Calculated properties

Calculations on Ca₃Al₂O₆ in I4/mmm, #139 with DFT (PBEsol) yield an elastic stiffness c13 of 64.25 GPa, an elastic stiffness c33 of 266.9 GPa, an elastic stiffness c44 of 74.74 GPa and a Poisson's ratio (Hill) of 0.278.
With r2SCAN+rVV10, we obtain for a neutral missing Ga atom (VGa) (9-fold site) in Mg₄LaGa₃ in P4/mmm, #123 (32-atom supercell) a mean density of states in a window of roughly ±0.4 eV centred on E_F of 0.370 states/eV per atom.
Measurements on CuInTe2 (I-42d) find a band gap of 1.0 eV. Calculations on CuInTe2 in I-42d with LC-ωPBE yield a computed largest gap near E_F of 5.646 eV and a computed energy of the lowest unoccupied state relative to the highest occupied state of 5.646 eV.
Calculations on Sc2CoGa in Fm-3m with HSE06 hybrid DFT (remark: not the ground state) yield a total magnetic moment per atom of 0.3 μ_B/atom.
With DFT (PBEsol), we obtain for a neutral missing Zr atom (VZr) (13-fold site) in Zr₄AgZn in P4/mmm, #123 (24-site supercell, all Δμ = 0 relative to the elemental phases) a defect formation energy of 2.3 eV.
With DFT (PBEsol), we obtain for a neutral interstitial H atom (Hᵢ) in alpha-UO₃ in P3̄m1, #164 (36-atom supercell) a maximum displacement of a host atom from its unrelaxed position of 0.317 Å.
With r2SCAN+SOC, we obtain for the (001) LaPtGe₂ surface in Cmcm, #63 (8.8 Å thin film) (remark: doubtful: it includes the strain energy of another functional's geometry) a γ_surf of 1.0 J m⁻².
With HISS, we obtain for a free-standing 2D crystal of AsSBr in P2₁/m, #11 (number of layers: 2) an EA of 4.7 eV.